Simulation summary

[WC] MoWSiGe3 (Amm2), 1 + 1 superlattice: calculated E_gap = 0.00 eV
[MVS] CaLaTeSe (P4mm), 4 + 4 superlattice: calculated E_gap = 0.00 eV
[LDA] Ta-Nb-Ir compound TaNbIr6 (P-6m2), 1 + 1 superlattice: calculated E_gap = 0.00 eV
[HSE06] PbZnSbF (P4/nmm): calculated E_gap = 0.00 eV
[PBEsol+SOC] Fe2Co4AlGa (P4/mmm), 1 + 1 superlattice: calculated E_gap = 0.00 eV
[PBEsol+D3(BJ)-ATM] TiNbC (P3m1), 1 + 1 superlattice: calculated E_gap = 0.00 eV
[r²SCAN] CrP (P63/mmc): calculated E_gap = 0.00 eV
[HSE06] nickel palladium platinum silicide Ni2PdPtSi2 (P4mm), 1 + 1 superlattice: calculated E_gap = 0.00 eV
[HSE06] Mg2Cd2Hg2S4TeSe (Cm), 1 + 1 superlattice: calculated E_gap = 1.64 eV
[PBEsol+DMFT] Cr2CN (P-6m2), 1 + 1 superlattice: calculated E_gap = 0.00 eV
[TPSS] Y3PAs2 (I4/mmm): calculated E_gap = 0.00 eV
[HSE06] AsTeS2 (P1): calculated E_gap = 1.42 eV
[MN12-SX] Ga2TeS (P63mc): calculated E_gap = 1.49 eV
[TASK] copper nickel indium antimonide Cu2Ni2InSb (Imm2), 1 + 1 superlattice: calculated E_gap = 0.00 eV
[r²SCAN] Ag2SiSSe2 (Cmc2_1): calculated E_gap = 1.16 eV
[HSE06] La-Ni-Cu compound LaNiCu2 (R3m): calculated E_gap = 0.00 eV
[AM05] Ta-Pd compound Ta2Pd (P4/nmm): calculated E_gap = 0.00 eV
[CAM-B3LYP] K6OSeS (P-3m1), 2 + 2 superlattice: calculated E_gap = 5.71 eV
[r²SCAN] omega-Ta: calculated E_gap = 0.00 eV [experiment: Ta (phase not stated): band gap = 0 eV (a metal, no gap)]
[HSE06] Sc-Ru-Fe compound Sc3Ru2Fe (Cmmm): calculated E_gap = 0.00 eV
[HSE06] cobalt germanide CoGe (Pnma): calculated E_gap = 0.00 eV [experiment: CoGe (P213): band gap = 0 eV (metallic, no gap)]
[rVV10] CaMgSbI, 2D form, two layers, parallel, I over Ca: calculated E_gap = 1.49 eV
[N12-SX] Sn2SeS (Pm), 3 + 3 superlattice: calculated E_gap = 0.76 eV
[M08-SO] Sr3Ca3SeTeS4 (P1), 1 + 1 superlattice: calculated E_gap = 4.69 eV
[r²SCAN+rVV10] yttrium platinum silicide YPtSi2 (Cmcm): calculated E_gap = 0.00 eV
[r²SCAN] CaLaCu2Si2Ge2 (Cm), 2 + 2 superlattice: calculated E_gap = 0.00 eV
[HSE06] hafnium silicide Hf3Si (Pm-3n): calculated E_gap = 0.00 eV
[LDA] vanadium tin oxide VSnO4 (Cmmm), 1 + 1 superlattice: calculated E_gap = 0.00 eV
[r²SCAN+D4] LuOBr, sheet, two layers, parallel, Br over Lu: calculated E_gap = 4.22 eV
[SCAN0] silver aluminum gallium sulfide Ag2AlGaS4 (I-4), 1 + 1 superlattice: calculated E_gap = 3.65 eV
[HSE06] Zn2STe (I-42d): calculated E_gap = 2.42 eV [experiment: ZnS0.5Te0.5 (alloy): band gap = 2.36 eV]
[PBEsol] CuAgCd10 (P4/mmm), 1 + 1 superlattice: calculated E_gap = 0.00 eV